First-principles data

| formula | symmetry | system | method | result | expt. |
|---|---|---|---|---|---|
| MgZn3O4 | I-42m | neutral Mg-on-Zn antisite (site 1 of 2), under +2.4% of biaxial strain in the (001) plane, 32-atom cell | HSE06@PBE | computed max. energy gap near E_F 3.151 eV; computed gap between the highest occupied and lowest unoccupied levels 3.151 eV | Mg0.25Zn0.75O (alloy, wurtzite, P63mc): band gap = 3.8 eV (film, 300 K, optical absorption) |
| TiVMnCo | P4mm | - | DFT-PBEsol | DOS within ~0.2 eV of E_F 0.876 states/eV per atom; average Fermi velocity 2.302 10⁵ m/s; spin polarization near the Fermi level 43.71 %; maximum spin magnetic moment on a single atom 0.717 Bohr magnetons | - |
| C11b NbSi2 | I4/mmm | - | DFT-PBE | DOS within ~0.4 eV of E_F 0.339 states/eV per atom | - |
| PdAu | - | slab model of the (110) surface, ~10 Å thick ({100} of the parent cubic lattice), outermost Au replaced by Ag | DFT (LDA) | work function 5.3 eV | - |
| ScInGa2O6 | R3 | neutral Sc vacancy, 40-atom cell | DFT (LDA) | total spin magnetic moment of the cell 3 Bohr magnetons; maximum spin magnetic moment on a single atom 0.471 Bohr magnetons | - |
| InAuSb2 | R3m | - | PET-MAD-S 1.6 (machine-learned potential) | atomic volume 32 Å³ per atom | - |
| Mo3IrO8 | R-3 | - | DFT-PBE | a 7.055 Å; lattice parameter c 8.638 Å | - |
| NbP | I4_1md | (110) face, 7.0 Å thick | TPSS | work function 3.8 eV | - |